formula	space group	system	functional	result	experiment
β-gallium monoselenide	P63/mmc, no. 194	-	rev-vdW-DF2	net magnetization 0.0 μB/atom	-
Na3InS3	C2/c, no. 15	(100) surface	r2SCAN+rVV10	surface formation energy 0.4 J/m^2	-
Sc3AlN2	P63/mmc, no. 194	-	DFT-r2SCAN	degree of elongation of the equilibrium particle shape 1.38; flatness of the crystal's equilibrium form 1; Wulff area fraction of the main facet family 55 %; ⟨γ⟩_Wulff 1.58 J/m^2; formation energy ΔE_f for a 5 nm crystallite -1.385 eV per atom; sphericity of the Wulff shape 0.92	-
cobalt blue (CoAl2O4)	-	-	DFT-r2SCAN	maximum atomic magnetic moment μ_max 2.43 μB; magnetisation μ_0M 0.00 T; E(lowest non-FM order) − E(FM) -17 meV per magnetic atom	ordered moment 2.4 μB (spinel, powder, for Co, 1.6 K, zero-field 59Co NMR with measured hyperfine coupling)